At the r2SCAN meta-GGA level, half-Heusler MgPtSb [F-43m] shows a density ρ of 9.09 g/cc, an atomisation energy per atom of 4.10 eV atom⁻¹ and a density of states at the Fermi energy of 0.403 per eV per atom.
According to HSE06 hybrid DFT, Cd(OH)2 [Cmc21] has a calculated E_gap of 3.18 eV. When Cd(OH)2 (P-3m1) is measured, the band gap is 4.45 eV (nanostructure, 40 nm, optical absorption).
At the HSE06 hybrid DFT level, Bi(CO3)F [Pnma, #62] shows a volume per atom of 16.5 Å³/atom.
According to r²SCAN+rVV10, NpCl4 (neptunium chloride) [I41/amd, #141] has a maximum local magnetic moment of 2.87 μ_B, a volume magnetization μ_0M of 0.27 T and an E(lowest non-FM order) − E(FM) of 1 meV per magnetic atom.
At the r2SCAN meta-GGA level, Zr3Tc2Hg intermetallic [P4/mmm, #123] shows a total magnetic moment per atom of 0.00 μ_B/atom.
At the r2SCAN meta-GGA level, RbTaOCl4 [C2] shows an ion-clamped dielectric constant of 3.37.
According to HSE06 with spin-orbit coupling, CuAlGe2As4 [I-4, #82] has a calculated E_gap of 0.87 eV.
According to r2SCAN meta-GGA, TlPbLuF6 (thallium lead lutetium fluoride) [F-43m, #216] (remark: without LO-TO splitting) has a highest-frequency Γ mode without LO–TO splitting of 535 cm^-1.
According to r2SCAN meta-GGA, CaLaH5 (calcium lanthanum hydride) [R-3m, #166] has a volume per atom of 12.2 Å³/atom.
At the scattering in proportion to the density of states in r²SCAN with spin-orbit coupling level, RbPbSb [Imm2] (temperature: 600, doping: 20) shows a thermoelectric power for 10²⁰ electrons/cm³ at 600 K assuming a relaxation time inversely proportional to the density of states of -167 μV/K and a thermopower at p = 10²⁰ cm⁻³ and T = 600 K with a scattering rate proportional to the density of states of 143 μV/K.
According to HSE06 hybrid DFT, LiGaBr4 (lithium gallium bromide) [Cmcm, #63] has a calculated E_gap of 4.03 eV.
At the r2SCAN meta-GGA level, Y2Zn3Si (yttrium zinc silicide) [P3m1, #156] shows an E_form of -0.55 eV atom⁻¹.